First-principles data

According to r2SCAN+rVV10, Zr3Hg2H4 (I4/mmm) has a bulk modulus of 116 GPa, a shear modulus of 36 GPa and a Young's modulus of 99 GPa. According to r2SCAN+rVV10, BaSeS (P-1) has a bulk modulus of 38 GPa, a shear modulus of 14 GPa and a Young's modulus of 37 GPa. According to r2SCAN+rVV10, tetragonal RaCaSbH (P4/nmm, No. 129) has a bulk modulus of 34 GPa, a shear modulus of 22 GPa and a Young's modulus of 54 GPa. According to r2SCAN+rVV10, cubic Ra2RuH6 (Fm-3m, No. 225) has a bulk modulus of 43 GPa, a shear modulus of 20 GPa and a Young's modulus of 53 GPa. According to r2SCAN+rVV10, Ac2Ni2Hg (Cmmm) has a bulk modulus of 53 GPa, a shear modulus of 21 GPa and a Young's modulus of 57 GPa. According to r2SCAN+rVV10, CsHf3ZrN5 (R3m) has a bulk modulus of 173 GPa, a shear modulus of 98 GPa and a Young's modulus of 246 GPa. According to r2SCAN+rVV10, cubic potassium hydrogen difluoride (KHF2) (Pa-3, No. 205) has a bulk modulus of 26 GPa, a shear modulus of 5 GPa and a Young's modulus of 15 GPa. In the lab, KHF2 (I4/mcm) shows a bulk modulus of 25.1 GPa (powder). At the r2SCAN+rVV10 level, monoclinic Th2TlC2Te2 (C2/m, No. 12) shows a bulk modulus of 57 GPa, a shear modulus of 33 GPa and a Young's modulus of 83 GPa. At the DFT (r2SCAN) level, trigonal AlB (P-3m1, No. 164) shows a bulk modulus of 147 GPa, a shear modulus of 84 GPa and a Young's modulus of 212 GPa. According to r2SCAN+rVV10, marcasite iron(II) disulfide has a bulk modulus of 161 GPa, a shear modulus of 139 GPa and a Young's modulus of 324 GPa. Experiment gives it a bulk modulus of 146.5 GPa (marcasite, 298 K, DAC XRD compression). Experiment gives FeS2 (pyrite, Pa-3) a shear modulus of 125.7 GPa (298 K, Voigt-Reuss-Hill average) and a Young's modulus of 299.9 GPa. At the DFT (r2SCAN) level, hexagonal Pt5Sn (P-62m, No. 189) shows a bulk modulus of 235 GPa, a shear modulus of 42 GPa and a Young's modulus of 119 GPa. At the DFT (r2SCAN) level, Ti4N5 (C2/m) shows a bulk modulus of 246 GPa, a shear modulus of 155 GPa and a Young's modulus of 385 GPa.